Simulation summary

Task: estimate the r2SCAN result for monoclinic Mg8Zr16N23S in No. 6 (NM calculation).
Answer: volume 12 Å³ per atom

Task: estimate the r2SCAN result for Lu15InZr16O56 in C2.
Answer: volume 16 Å³ per atom

Task: estimate the r2SCAN result for tetragonal ScRuAl in No. 129.
Answer: volume 17 Å³ per atom

Task: estimate the r²SCAN+rVV10 result for SrCaLaBiO6 in Pc.
Answer: volume 15 Å³ per atom

Q: What does r²SCAN+rVV10 give for rhombohedral Ni4Sb3Te5 in No. 146?
A: The volume is 21 Å³ per atom.

Q: What does r²SCAN+D4 give for trigonal ZrTa2Se6 in No. 162?
A: The volume is 24 Å³ per atom.

Q: What does r²SCAN+rVV10 give for LiInSiSe4 in I-4?
A: The volume is 25 Å³ per atom.

Task: estimate the r2SCAN result for orthorhombic NdNi4Al in No. 65.
Answer: volume 14 Å³ per atom

Q: What does r2SCAN give for orthorhombic Ca2AlCrO5 in No. 46?
A: The volume is 12 Å³ per atom.

Q: What does r2SCAN give for orthorhombic ZrIrAl in No. 38?
A: The volume is 17 Å³ per atom.

Q: What does HSE06 give for orthorhombic Mg2AlAsN4 in No. 31?
A: The volume is 11 Å³ per atom.

Task: estimate the revTPSS result for HoIr in Pm-3m.
Answer: volume 19 Å³ per atom
Experimentally, HoIr (Pm-3m) has a volume of 19.36 Å³/atom (diffraction).

Task: estimate the r²SCAN+U result for monoclinic MgV3O8 in No. 14.
Answer: volume 12 Å³ per atom

Q: What does r2SCAN give for trigonal Ag8Al7TaO16 in No. 164?
A: The volume is 12 Å³ per atom.

Task: estimate the r2SCAN result for Ba2La2MgTi3O12 in R-3m.
Answer: volume 12 Å³ per atom

Task: estimate the HSE06 result for triclinic Zr8Mo4O16(NO4)(PO4)7 in No. 1.
Answer: volume 15 Å³ per atom

Task: estimate the r²SCAN+rVV10 result for Sc2GeS in I41/amd.
Answer: volume 19 Å³ per atom

Task: estimate the r2SCAN result for orthorhombic Er2NiCu in No. 38.
Answer: volume 20 Å³ per atom

Q: What does r2SCAN give for triclinic Y16MnW7O48 in No. 1?
A: The volume is 13 Å³ per atom.

Task: estimate the r2SCAN result for orthorhombic ZnInAlO4 in No. 63.
Answer: volume 12 Å³ per atom

Q: What does r2SCAN give for orthorhombic Y2MgS4 in No. 62?
A: The volume is 25 Å³ per atom.

Q: What does r²SCAN+rVV10 give for orthorhombic Ca3PdSb2 in No. 62?
A: The volume is 27 Å³ per atom.

Task: estimate the r²SCAN+rVV10 result for monoclinic MgRuO4 in No. 13.
Answer: volume 11 Å³ per atom

Task: estimate the r²SCAN+rVV10 result for monoclinic FeAl31Bi16P16 in No. 5.
Answer: volume 25 Å³ per atom